cubic Co2Mg (Fd-3m)
functional: DFT-PBE
total magnetic moment per atom: 0.97 μ_B/atom

C14 Laves phase V2Ta
functional: DFT (r2SCAN)
shear modulus μ: 61.7 GPa
Young's modulus E: 169 GPa
measured: V2Ta (Fd-3m): shear modulus = 47.8 GPa (10 K, resonant ultrasound spectroscopy); V2Ta (alloy, Im-3m): Young's modulus = 143.8 GPa (295 K, resonant ultrasound spectroscopy)